Simulation summary

(1 0 0)-oriented ScSeS surface (P2_1), t_film = 14.7 Å by HSE (remark: doubtful: it includes the strain energy of another functional's geometry) → surface energy per unit area 0.5 J/m²
CoOsF6 (R-3), Zn dopant on a Co site, on 1 of 4 sublattice sites by r2SCAN+rVV10 (remark: doubtful: the run may have ended in a false, metastable or unconverged electronic or spin state) → energy of substitution -1.4 eV
Zr2TiN (P63/mmc), (11-20) surface, 6.3 Å film by PET-OMat-S (machine-learned potential) → surface energy per unit area 1.7 J/m²
(1 0 0)-oriented TaRuCu2 surface (I4/mmm), t_film = 7.3 Å by r2SCAN+SOC → surface energy per unit area 2.5 J/m²
PtIrGeSi3 (Cm) by HSE → calculated E_gap 0.0 eV
Cd3HgS3Se (Cm), Au dopant on a Hg site, on 1 of 4 sublattice sites by HSE (remark: doubtful: it includes the strain energy of another functional's geometry) → energy of substitution 1.7 eV
ordered Mg0.25Zn0.75S (P3m1), neutral vacant Zn site (site 5 of 6), 48-atom simulation cell by MS0 → calculated largest gap near EF 2.380 eV, calculated electronic gap between occupied and empty levels 0.000 eV [expt.: Mg0.25Zn0.75S (alloy, P63mc): band gap 3.95 eV (film, 300 K, optical transmission)]
FeRh2Al8 (Immm), (001) surface, 10.7 Å film by r2SCAN+rVV10 (remark: not the ground state; doubtful) → DOS near EF (about ±0.2 eV) 0.273 states/eV per atom
Pb3S2Se (C2/c), I substituting for Se, 1 in 6 by r2SCAN+rVV10 → calculated largest gap near EF 0.659 eV, calculated electronic gap between occupied and empty levels 0.000 eV
ordered CdI1.25Br0.75 (Pm) by r2SCAN+D3(BJ) → ΔHf -1.1 eV atom⁻¹
Y2PtTe (R-3m), (11-20) surface, 8.2 Å film by HSE → DOS near EF (about ±0.2 eV) 0.376 states/eV per atom
AgZn2GaS4, (100) thin film, ~11 Å slab cut parallel to {110} of the tetragonal parent structure, with Te occupying the outermost S sites by r²SCAN → EA 4.2 eV
CaScB4 (P6/mmm) by r²SCAN → ΔHf -0.6 eV atom⁻¹
La2AgBi (P4/mmm) by r2SCAN+SOC → DOS near EF (about ±0.4 eV) 0.849 states/eV per atom
(11-20)-oriented Ba2Pd6GeAs surface (R-3m), t_film = 6.7 Å by HSE → calculated E_gap 0.0 eV
(11-20)-oriented LiSn3BiTe5 surface (R3m), t_film = 8.8 Å by HSE → surface energy per unit area 0.2 J/m²